Computed values

## Cs2K2OsO4 in C2/m, #12, Sb at the Os position, sublattice concentration 1/4
DFT-PBEsol results
total spin moment ms of the cell: 7 Bohr magnetons
largest local spin magnetic moment μ_spin: 0.881 Bohr magnetons

## RuPdGa2 in Fm-3m, #225, (110) face, d_slab = 6.4 Å
r2SCAN+SOC results
remark: doubtful
electronic density of states near the Fermi level (within about 0.2 eV): 0.522 states/eV per atom

## Sr2MgS2I2 in I4/mmm, #139
DFT-r2SCAN results
bulk modulus B0: 37 GPa

## ZrHg in P4/mmm, #123
DFT-r2SCAN results
mean atomic volume: 21.2 Å³/atom
measured: volume = 20.65 Å³/atom (diffraction)

## Mg5Zn in P-6m2, #187, (11-20) face, d_slab = 4.7 Å
DFT-HSE06 results
remark: doubtful
electronic density of states near the Fermi level (within about 0.2 eV): 0.503 states/eV per atom

## Ca3Pt7Zn2 in C2/m, Al substituting for Zn, 1 in 6
DFT-PBEsol results
ΔE_sub: -0.97 eV

## Cu7Al in Fm-3m, #225, neutral antisite Al on the Cu sublattice (next to 2 Al and 10 Cu), supercell size: 32 atoms, chemical potential limit: Cu-rich
MS-B86bl results
remark: doubtful: it includes the strain energy of another functional's geometry
E_form: 0.53 eV

## α-elemental boron, Pt on a lattice site (7-fold site), sublattice concentration 1/48
DFT-PBEsol results
ΔE_sub: 2.83 eV